DFT results

| Crystal | Symmetry | System | Method | Formation energy per atom [eV/atom] | experiment |
|---|---|---|---|---|---|
| CsFeO2 | Pnma | - | r²SCAN+U+rVV10 | -1.79 | - |
| RaLa2U2O10 | R-3m | - | r2SCAN | -3.51 | - |
| Sn9Si16O30S20 | Cm | - | r²SCAN+rVV10 | -2.00 | - |
| Y4In3Sn | Im-3m | - | PBE | -0.53 | - |
| CsNa5S3 | Amm2 | - | r2SCAN | -1.17 | - |
| SrLaCoO4 | P-1 | - | r²SCAN+U | -2.73 | - |
| K7As3 | Amm2 | - | HSE06 | -0.36 | - |
| AgYO2 | R-3m | - | PBE | -2.28 | - |
| Na4Cu2Hg5S8 | C2/m | - | r2SCAN | -0.55 | - |
| Na2LiYBi2 | P-4m2 | - | r²SCAN+rVV10 | -0.68 | - |
| LiScSi | F-43m | - | r²SCAN+rVV10 | -0.43 | - |
| HgZn(SCN)4 | I-4 | - | r2SCAN | 0.09 | - |
| hexagonal Ni2In | P63/mmc | - | r2SCAN | -0.01 | - |
| Fe2NiPd4Au | P4/mmm | - | r2SCAN | -0.12 | - |
| BaCu2Se2 | I4/mcm | - | r²SCAN+rVV10 | -0.94 | - |
| Eu2Os3B5 | C2 | - | PBE | -0.41 | - |
| GdAg2Si2 | I4/mmm | - | r2SCAN | -0.41 | - |
| AcI3 | Cmcm | - | r²SCAN+D4 | -1.82 | - |
| (H2SO4)2(N3S4)(HSO4) | P1 | - | PBE+D3 | -0.76 | - |
| Sr3Ge2O7 | I4/mmm | spin polarisation off | r2SCAN | -2.58 | - |
| BaCl2·2H2O | P4/nmm | - | r2SCAN | -1.66 | BaCl2(H2O)2 (P21/c): formation enthalpy = -349 kcal/mol (291 K) |
| Cs2TlGaF6 | R3 | - | r2SCAN | -2.80 | - |
| ReO3Cl | Immm | - | r²SCAN+rVV10 | -1.42 | - |
| tetragonal K2ReCl6 | P4/mnc | - | r²SCAN+rVV10 | -1.64 | K2ReCl6 (Fm-3m): formation enthalpy = -1333 kJ/mol (solution thermochemistry) |
| Ac2NiMnO6 | R-3 | - | r2SCAN | -2.84 | - |
| MnS2 | P21/c | - | r2SCAN | -0.55 | MnS2 (hauserite, Pa-3): formation enthalpy = -223.8 kJ/mol (298.15 K) |
| ScPt2Ag | Fm-3m | - | PBE | -0.69 | - |
| Au3SbS3 | R3c | - | r2SCAN | -0.18 | - |
| CuVF7 | P21/m | - | r²SCAN+U | -2.46 | - |
| Na3TlBr4 | R-3m | - | r²SCAN+rVV10 | -1.57 | - |
| ScOCl | R-3m | - | r²SCAN+rVV10 | -3.35 | ScOCl (Pmmn): formation enthalpy = -957.3 kJ/mol (298 K) |
| Mg2Zr | P-3m1 | - | r2SCAN | 0.05 | - |